C₂₀H₁₅NS (P2₁, No. 4) | r2SCAN+rVV10 | ΔH_f 0.0 eV per atom
ordered LaGa₀.₅Al₁.₅ (Fmmm, No. 69) | r2SCAN meta-GGA | ΔH_f -0.6 eV per atom
Rb3K(SeO3)2 (P-3m1) | r2SCAN meta-GGA | ΔH_f -1.6 eV per atom
lithium yttrium actinium telluride (Li₂YAcTe₄) (P2/m, No. 10) | r2SCAN+rVV10 | ΔH_f -1.5 eV per atom
hafnium aluminum phosphide (Hf₆AlP₂) (P6̄2m, No. 189) | r2SCAN meta-GGA | ΔH_f -0.8 eV per atom
potassium strontium cadmium antimonide (KSr₂Cd₂Sb₃) (Pnma, No. 62) | r2SCAN+rVV10 | ΔH_f -0.9 eV per atom
strontium calcium manganese oxide (Sr₆CaMn₄O₁₃) (P2₁, No. 4) | r2SCAN+U | ΔH_f -2.7 eV per atom
francium molybdenum fluoride (Fr₂MoF₅) (P4/mmm, No. 123) | r2SCAN+U | ΔH_f -2.9 eV per atom
Ag₂Fe₂O₅Se₂Sr₃ (I4/mmm, No. 139) | r2SCAN meta-GGA | ΔH_f -1.9 eV per atom
AgAsO₆Rh (P3̄1c, No. 163) | r2SCAN meta-GGA | ΔH_f -0.8 eV per atom
intermetallic ZrNi (Pnma, No. 62) | r2SCAN meta-GGA | ΔH_f -0.4 eV per atom [experiment: ZrNi (Cmcm): formation enthalpy -97.1 kJ/mol (powder, calorimetry)]
copper nickel cobalt selenide (CuNiCoSe₄) (Imma, No. 74) | r2SCAN meta-GGA | ΔH_f -0.4 eV per atom
Cu2O(SeO3) (P213) | r2SCAN+U | ΔH_f -0.9 eV per atom
CeYTe6 (Amm2) | r2SCAN+rVV10 | ΔH_f -1.1 eV per atom
hafnium iron silicide (Hf₃FeSi₃) (C2/m, No. 12) | r2SCAN meta-GGA | ΔH_f -0.8 eV per atom
cesium mercury gallium iodide (Cs₂HgGaI₃) (Immm, No. 71) | r2SCAN+rVV10 | ΔH_f -1.1 eV per atom
barium zinc oxide (Ba₄ZnO) (Cmcm, No. 63) | r2SCAN meta-GGA | ΔH_f -1.0 eV per atom
potassium neodymium erbium selenide (K₂NdErSe₄) (P2/m, No. 10) | r2SCAN+rVV10 | ΔH_f -2.0 eV per atom
intermetallic NiAl (R3̄, No. 148) | r2SCAN meta-GGA | ΔH_f -0.6 eV per atom [experiment: NiAl (Pm-3m): formation enthalpy -121 kJ/mol, or -0.629 eV/atom]
sodium thallium calcium bromide (NaTl₂CaBr₅) (Cmc2₁, No. 36) | r2SCAN+rVV10 | ΔH_f -1.6 eV per atom
intermetallic Zr₃Al (Pm3̄m, No. 221) | r2SCAN meta-GGA | ΔH_f -0.3 eV per atom
LiRaRhF6 (P312) | r2SCAN meta-GGA | ΔH_f -2.9 eV per atom
intermetallic Y₂Sc₃ (I4/mmm, No. 139) | r2SCAN meta-GGA | ΔH_f 0.1 eV per atom
intermetallic Sc₂Rh₄ZnIn (R3̄m, No. 166) | r2SCAN meta-GGA | ΔH_f -0.9 eV per atom
rhodium iridium indium boride (RhIr₂InB) (P4/mmm, No. 123) | r2SCAN meta-GGA | ΔH_f -0.2 eV per atom
intermetallic Ir₇Cu (Fm3̄m, No. 225) | r2SCAN meta-GGA | ΔH_f 0.1 eV per atom
VB (Pnma) | r2SCAN meta-GGA | ΔH_f -0.9 eV per atom [experiment: VB (Cmcm): formation enthalpy -138.49 kJ/mol, or -0.71768 eV/atom (298 K)]
NaAuTe2 (P21/c) | r2SCAN+rVV10 | ΔH_f -0.5 eV per atom
ordered CaIn₁.₅Ga₀.₅ (P3m1, No. 156) | r2SCAN meta-GGA | ΔH_f -0.6 eV per atom
LiPSe₄Zn (I4̄, No. 82) | r2SCAN+rVV10 | ΔH_f -0.6 eV per atom
Cs₄Ge₃Se₉Sr (R3, No. 146) | r2SCAN+rVV10 | ΔH_f -1.1 eV per atom
As₂FeO (Pmc2₁, No. 26) | r2SCAN+rVV10 | ΔH_f -0.4 eV per atom